Computed values

| formula | symmetry | system | method | remark | highest phonon wavenumber at q = 0 (without LO–TO splitting) [cm^-1] | experiment |
|---|---|---|---|---|---|---|
| IBrCl2 | P-1 | under 2 GPa pressure | DFT (LDA) | without LO-TO splitting | 299 | - |
| HfCs2F6 | P-3m1 | - | DFT-r2SCAN | without LO-TO splitting | 581 | - |
| CoWZrSi2 | I-4m2 | -3% (110) biaxial strain | DFT-r2SCAN | without LO-TO splitting | 556 | - |
| TaLuN2 | P63/mmc | - | SevenNet-0 (machine-learned potential) | without LO-TO splitting | 629 | - |
| Sn7S5SeTe | R3m | in the Pb7S5SeTe lattice | DFT-r2SCAN | without LO-TO splitting | 214 | - |
| MoW2Nb3 | P2/m | - | DFT-r2SCAN | without LO-TO splitting | 244 | - |
| MoWNbTa | I4/mmm | -1.5% (001) biaxial strain | DFT-r2SCAN | without LO-TO splitting | 256 | - |
| InAlS3 | R3c | - | DFT-r2SCAN | without LO-TO splitting | 370 | - |
| Ag2CuAl | P2/m | - | DFT-PBEsol | without LO-TO splitting | 276 | - |
| YZrAl | P4/nmm | - | MACE-MPA-0 (machine-learned potential) | without LO-TO splitting | 218 | - |
| Tl2HSeBr | P21/m | +2.4% biaxial (001) strain at constant perpendicular cell length | DFT-r2SCAN | without LO-TO splitting | 2348 | - |
| CrRbS2 | R3m | +2% (10-10) biaxial strain | DFT-PBEsol | without LO-TO splitting | 310 | - |
| CaPtGe | Imm2 | at 3 GPa | DFT-PBEsol | without LO-TO splitting | 246 | - |
| SnPbSSe | P2/m | +1.6% biaxial (010) strain at constant perpendicular cell length | DFT-r2SCAN | without LO-TO splitting | 198 | - |
| SrCsCO3F | P-6m2 | +0.75% (11-20) biaxial strain | DFT-PBEsol | without LO-TO splitting | 1434 | - |
| AlPO4 | P21 | -2.4% (001) biaxial strain | DFT-PBEsol | without LO-TO splitting | 1241 | - |
| AlCd2 | Cmmm | - | DFT-r2SCAN | without LO-TO splitting | 197 | - |
| Co2B | C2/m | - | DFT-PBEsol | without LO-TO splitting | 709 | - |
| PtTaS3Se | P3m1 | - | rVV10 | without LO-TO splitting | 336 | - |
| chalcopyrite CuInS2 | I-42d | -1% biaxial strain in the (100) plane | PET-MAD-S 1.6 (machine-learned potential) | without LO-TO splitting | 319 | unstrained CuInS2 (I-42d): highest zone-centre phonon 328 cm⁻¹ (infrared spectroscopy) |
| V3S5Se | P3m1 | on the lattice of Mo3S5Se | r2SCAN+D3(BJ) | without LO-TO splitting | 444 | - |
| Ga2Sb | P63/mmc | +2.4% axial strain along [0001] at fixed cross-section | DFT-PBEsol | without LO-TO splitting | 144 | - |
| HfSc2N3 | Immm | - | DFT-HSE06 | without LO-TO splitting | 581 | - |
| YGdAl4 | F-43m | - | SOGGA | without LO-TO splitting | 403 | - |
| CaCuBiTe3 | P21/m | - | DFT-PBEsol | without LO-TO splitting | 173 | - |
| AlAsO4 | Cmmm | - | DFT-PBEsol | without LO-TO splitting | 822 | - |
| CdSiCl6 | R-3 | - | PET-MAD-S 1.6+D3(BJ) (machine-learned potential) | without LO-TO splitting | 376 | - |
| Sc2AsSe | Pmmn | - | DFT-r2SCAN | without LO-TO splitting | 266 | - |
| PbCdAs2 | I-42d | - | DFT-r2SCAN | without LO-TO splitting | 199 | - |
| Zn3STe2 | Imm2 | - | DFT-r2SCAN | without LO-TO splitting | 298 | - |
| VBrCl | P3m1 | - | DFT (LDA) | not the ground state; without LO-TO splitting | 269 | - |
| BaO3 | Aea2 | under 2.5 GPa pressure | PBE0+SOC | without LO-TO splitting | 978 | - |